Simulation summary

crystal; space group; system; functional; remark; volume per atom [A^3/atom]; measured
fluorite-type CoSi2; Fm-3m; -; r2SCAN; -; 12.5; volume = 12.87 Å³/atom (diffraction)
Pd2Pt2GeSi3; Pm; -; PBEsol; -; 15.1; -
W2Ta3C5; I4/mmm; -1.6% equibiaxial strain in (001); PBE; -; 10.7; -
NbTaK2O6; R3m; +3% equibiaxial strain in (0001); PBE; -; 13.8; -
Na2Bi2S3Se; Imm2; +1.6% uniaxial strain along [001]; LDA; -; 23.4; -
AlAu; Pm-3m; -; r2SCAN+D3(BJ); -; 15.8; -
B3 MgS; -; -; PET-OMat-S (machine-learned potential); -; 23.1; MgS (Fm-3m): volume = 17.61 Å³/atom (diffraction)
SnTi3C2Ge2; P3m1; -; LDA; -; 16.8; -
FePdCo2; P2_1/m; -; PBEsol; -; 11.9; -
Mn2IrCu; Pmmm; -; PBE; -; 13.1; -
TaLuO4; P2/c; -; PBEsol; doubtful: it relaxed to a cell whose proportions differ from the given one's by over 8%; 11.5; volume = 11.92 Å³/atom (diffraction)
AlGa3In2P6; Cm; +3% uniaxial deformation along [010]; PBEsol; -; 22.1; -
Ruddlesden–Popper Ta2SrLi2O7; I4/mmm; -; r2SCAN+rVV10; -; 11.7; volume = 11.83 Å³/atom (diffraction)
ordered Sn0.25Si0.25Ge0.5; Fmm2; +2% equibiaxial strain in (001); PBEsol; -; 26.8; -
rocksalt TlBr; Fm-3m; -; r2SCAN; -; 37.3; TlBr (Pm-3m): volume = 31.52 Å³/atom (diffraction)
cubic PbRbBr3; -; -; SevenNet-0 (machine-learned potential); -; 42.8; -